Computed values

Crystal, Symmetry, System, Method, Remark, Calculated energy gap [eV], expt.
MgSc₂CSn, P4/mmm, -, HSE12s, -, 0.00, -
TaW3S8, Imm2, at 3 GPa, GFN1-xTB (tight binding), -, 0.00, -
2H-tungsten ditelluride, -, at a pressure of 4 GPa, HSE06 hybrid DFT, -, 0.98, "WTe2 (1T', 6-layer polytype): band gap 0.06 eV (quantum spin Hall monolayer on bilayer graphene/6H-SiC, ARPES)"
beryllium silicon nitride, P3m1, -, HSE06@PBE, -, 4.29, -
Pb2BiTaO6, C2/m, -1% biaxial strain in the (100) plane, HSE06@PBE, -, 2.69, -
Cd₃Zn₂Te₅, Cm, +0.8% (100) biaxial strain, HSE06 hybrid DFT, "doubtful: the k-mesh, or the interpolation on it, may be too coarse", 1.66, "Zn0.40Cd0.60Te (alloy, F-43m): band gap 1.84 eV (film, 4.5 K, exciton photoluminescence plus binding energy)"
Hf₄ZrS₆Se₄, P3m1, at a pressure of 2 GPa, TPSSh, -, 1.02, -
BaAlCuTe2Se, Cmc21, on the lattice of BaScCuTe2Se, HSE06 hybrid DFT, -, 0.38, -
TiRu₆Si₅, Cmmm, +0.5% axial strain in the [010] direction, HSE06 hybrid DFT, -, 0.00, -
UAuSb2, P4/nmm, +2% biaxial strain in the (001) plane, SOGGA, -, 0.00, -
Sr₂FeTaO₆, Fm-3m, -, r2SCAN+SOC, -, 0.92, "Sr2FeTaO6 (alloy, Pnma): band gap 2.08 eV (nanostructure, diffuse reflectance)"
HfNb₃Mo₂Ge₄, Amm2, -, OFR2, -, 0.00, -
YInCu₂Te₄, P2/m, -, evGW@r2SCAN, -, 0.28, -
anatase titanium dioxide, I4₁/amd, "(001) in-plane biaxial strain of -3%, no out-of-plane cell relaxation", PBE0, -, 4.68, "unstrained TiO2 (I41/amd): band gap 3.17 eV (powder, 295 K, diffuse reflectance)"
Hf₂NbGa, Cmcm, in the unit cell of Hf₂NbAl, HSE06 hybrid DFT, -, 0.00, -
cubic CsFeO₂, -, -, DFT-LDA, not the ground state, 0.00, -
PbCd₂STe₂, Imm2, -, evGW0@r2SCAN, -, 1.73, -
NbAu₄, I4/mmm, -, PBEsol+SOC, -, 0.00, -
LiSb₃O₄Br₂, Amm2, -, B1WC, -, 2.55, -
AgCuBi, I4/mmm, "uniaxial [100] strain of +2.4%, laterally clamped", r2SCAN meta-GGA, -, 0.00, -
RbNaTa₂O₆, Amm2, in the unit cell of KNaTa₂O₆, HSE06@PBE, -, 3.96, -
Hg2Cd4S3Se3, P3m1, at 2 GPa, SCAN0, -, 1.80, -
KZnP, P-6m2, -, r2SCAN0+SOC, -, 2.40, -
GeCl₂Br₂, C2/c, at a pressure of 6 GPa, rev-vdW-DF2, -, 2.59, -